Simulation summary

DFT (PBE) run on GaAlN2 (P3m1), -2% biaxial strain in the (0001) plane finished: unit-cell edge length a = 3.109 Å, lattice parameter c = 15.56 Å, mass density = 4.769 g/cm3, average nearest-neighbor distance ⟨dNN⟩ = 1.907 Å, minimum first-shell coordination distance d_min of Al = 1.894 Å, d_max from Al to its first coordination shell = 1.904 Å
DFT (PBEsol) run on Ag₃AuCu₂Sn₂ (Pm), +3% equibiaxial strain in (010) finished: unit-cell edge length a = 6.020 Å, lattice constant b = 4.374 Å, lattice parameter c = 6.045 Å, mass density = 10.59 g/cm3, average nearest-neighbor distance ⟨dNN⟩ = 2.735 Å, minimum first-shell coordination distance d_min of Ag = 2.689 Å
PBE+U run on RbAgVO3 (Cmcm) finished: unit-cell edge length a = 6.176 Å, lattice constant b = 11.30 Å, lattice parameter c = 5.579 Å
DFT (PBE) run on aktashite (Cu₆Hg₃As₄S₁₂), +0.5% [0001] uniaxial strain finished: unit-cell edge length a = 13.93 Å, lattice parameter c = 9.506 Å, mass density = 5.197 g/cm3, average nearest-neighbor distance ⟨dNN⟩ = 2.344 Å, minimum first-shell coordination distance d_min of S = 2.293 Å, d_max from S to its first coordination shell = 2.622 Å [experiment: unstrained Cu6Hg3As4S12 (R3): a = 13.75, c = 9.36 Å (diffraction); unstrained Cu6Hg3As4S12 (aktashite, R3): density = 5.5 g/cm³ (experimental density)]